First-principles data

Task: estimate the DFT-r2SCAN result for ZrSnSi2O7 (C2).
Answer: lowest optical-branch frequency at the BZ center (negative for an imaginary mode) 38.57 1/cm, mean clamped-ion dielectric constant 3.908 and long-wavelength refractive index n∞ averaged over polarisation directions 1.977

Task: estimate the r²SCAN+rVV10 result for Al3Pt2 (P-3m1).
Answer: enthalpy of formation -1.1 eV atom⁻¹
In the lab, it shows a formation enthalpy of -475 kJ/mol (quoted from the de Boer and Pretorius compilations).

Task: estimate the DFT-HSE06 result for V2Ta2CN (Pm) (remark: doubtful: it includes the strain energy of another functional's geometry).
Answer: enthalpy of formation -0.8 eV atom⁻¹

Q: What does MEAM (force field) give for D022 Ni3V (+1.6% uniaxial strain along [001], other dimensions held)?
A: The lowest optical-branch frequency at the BZ center (negative for an imaginary mode) is 87.51 1/cm.

Task: estimate the PBEsol+DMFT result for copper(II) sulphide (F-43m).
Answer: highest long-lived on-site d-electron moment in the paramagnetic (PM) phase 0.030 μ_B, maximum equal-time d-shell moment 0.556 μ_B and quasi-particle mass in units of the bare band mass 1.039

Task: estimate the r²SCAN+D3(BJ) result for silicon monophosphide (R-3m).
Answer: enthalpy of formation -0.2 eV atom⁻¹
In the lab, SiP (Cmc21) shows a formation enthalpy of -61.9 kJ/mol, or -0.321 eV/atom (298 K).

Task: estimate the PET-OMat-S (machine-learned potential) result for InAl3N4 (Amm2) (-2.4% uniaxial strain along [100], other dimensions held).
Answer: E_strain 7.257 meV per atom and uniaxial stress (tension positive) -8.289 GPa

Task: estimate the EAM (force field) result for CuAu4 (I4/mmm).
Answer: elastic stiffness c44 51.37 GPa, νH 0.403, aggregate compressional wave velocity VP 3.333 km/s, aggregate shear-wave velocity VS 1.343 km/s and θD from the mean sound velocity 179.9 K